Computed values

[PET-OMAD-S (machine-learned potential)] RhPdCuAl [F-43m]: bulk modulus = 180 GPa
[PET-OMat-S (machine-learned potential)] WNiB [Cmcm]: mean atomic volume = 10.6 Å³/atom
[rev-vdW-DF2] ordered MoS1.75Se0.25 [Cm] (remark: doubtful): electron effective mass m* = 0.62 mₑ
[WC] NaLiTlSb [R3m] (remark: doubtful: it relaxed to a cell whose proportions differ from the given one's by over 8%): mean atomic volume = 27.1 Å³/atom
[HSE06] SrLaGe4 [I-4m2]: DOS near EF (about ±0.2 eV) = 0.299 states/eV per atom
[PBEsol] K3AgZn2Se4 [Cm]: formation energy per atom = -0.78 eV/atom
[PBEsol] Sr3Ag2Sn2P4 [P-3m1], at the lattice parameters of Sr3Ag2Zn2P4: mean nearest-neighbour (NN) spacing = 2.692 Å, mean distance d_avg of the 4 nearest atoms from the Sn site = 2.893 Å
[r2SCAN] HfTiNbN3 [I4mm]: lattice constant a = 3.109 Å, cell parameter along the c axis = 13.37 Å, density ρ = 9.287 g/cc, mean nearest-neighbour (NN) spacing = 2.141 Å, minimum distance from Ti to its nearest neighbors = 2.129 Å, distance from titanium to the furthest atom in its first coordination sphere = 2.354 Å
[r2SCAN] NaGeNO [Pmmn]: mean atomic volume = 10.2 Å³/atom
[PBEsol] Sr3BAsO3 [P6_3/mmc]: formation energy per atom = -2.42 eV/atom
[evGW0@r2SCAN] Rb2HgSe [Fm-3m]: calculated VBM–CBM gap = 3.16 eV
[r2SCAN] In5PAs3Sb [Imm2]: mean atomic volume = 29.2 Å³/atom
[PET-OMat-S (machine-learned potential)] ScTiNi4Al2 [P4/mmm]: softest optical mode frequency at q = 0 (negative if unstable) = 96.47 cm-1
[PBEsol] CsRbLi2Sn2S4 [Cm]: aggregate shear-wave velocity VS = 1.448 km/s, ΘD (elastic) = 160.2 K
[r2SCAN] Rb2Li2Cd2SeS3 [C2]: density ρ = 3.868 g/cc, mean nearest-neighbour (NN) spacing = 2.761 Å, lattice constant a = 5.987 Å, unit-cell parameter b = 14.01 Å, cell parameter along the c axis = 5.988 Å, lattice parameter β (conventional cell) = 90.23 degrees
[mBEEF] SrPbZn2O2S2 [P3m1] (remark: doubtful): hole effective mass (harmonic mean over directions) = 1.536 mₑ
[LDA] ordered Al0.5In0.5P [Cm]: formation energy per atom = -0.39 eV/atom
[PBEsol] CuAgGeS2Te [Cm]: bulk modulus = 66 GPa
[HSE06+BSE] LaGaF6 [R-3] (remark: doubtful): lowest direct exciton binding energy = 2.997 eV, lowest bright exciton energy = 6.329 eV, n at 589 nm including e–h interaction = 1.466
[PBEsol] K2TiRuO6 [Fm-3m]: ρ(300 K) = 18.1 μΩ·cm
[PBEsol] ordered Hf0.2Zr0.8 [Immm] (remark: doubtful: the cells may differ in a second way, such as a distortion that only some of them made, so their differences needn't come from the stated change): DOS near EF (about ±0.2 eV) = 0.916 states/eV per atom
[HSE06] GaAl5As6 [C222], at the lattice parameters of GaAl5P6: calculated Eg^dir = 1.915 eV
[r2SCAN] LaAg2Al2 [I4/mmm], at 6 GPa: lattice constant a = 4.427 Å, cell parameter along the c axis = 10.29 Å, density ρ = 6.730 g/cc, mean nearest-neighbour (NN) spacing = 2.706 Å, minimum distance from Al to its nearest neighbors = 2.502 Å, distance from aluminum to the furthest atom in its first coordination sphere = 2.578 Å
[vdW-DF-cx] HfPb2GeO8 [Cmm2]: hole effective mass (harmonic mean over directions) = 1.776 mₑ
[MACE-MPA-0 (machine-learned potential)] HfSiO4 [P6_3mc]: mean atomic volume = 23.4 Å³/atom; vs experimental value: HfSiO4 (I41/amd): volume 10.73 Å³/atom (diffraction)
[SevenNet-0 (machine-learned potential)] m-LaNbO4, under uniaxial strain of -0.8% in the [001] direction: mean atomic volume = 14.5 Å³/atom; vs experimental value: unstrained LaNbO4 (C2/c): volume 13.85 Å³/atom (diffraction)
[r2SCANh] LuLiSSe [R-3m]: calculated VBM–CBM gap = 3.10 eV
[PBEsol] HgSiF6 [R-3]: softest optical mode frequency at q = 0 (negative if unstable) = 101.9 cm-1, average high-frequency dielectric constant = 2.528, n_avg (long-wavelength limit, mean over directions) = 1.590, signed birefringence (nε − nω) = 0.017
[PET-MAD-S 1.6 (machine-learned potential)] In2SbBi [I-42d]: directionally averaged lattice thermal conductivity κL at 300 K = 7.315 W/(m K), basal-plane (⊥ c) lattice thermal conductivity at T = 300 K = 7.343 W/(m K), c-axis phonon thermal conductivity κph at T = 300 K = 7.257 W/(m K), lattice thermal conductivity (κxx + κyy + κzz)/3 at 300 K with one isotope per element = 7.324 W/(m K)
[PET-OMAD-S (machine-learned potential)] Ga4AlAs3N2 [C2], at 4 GPa (remark: without LO-TO splitting): top zone-centre optical mode = 617 cm-1
[LC-ωPBE] Sc2CuAgSn2S6 [Cm]: calculated VBM–CBM gap = 5.84 eV
[PET-OMAD-S (machine-learned potential)] Y2O2Se [P-3m1], -1% uniaxial strain along [11-20]: ΔE vs. the undeformed cell = 0.796 meV atom⁻¹, uniaxial stress (tension positive) = -1.484 GPa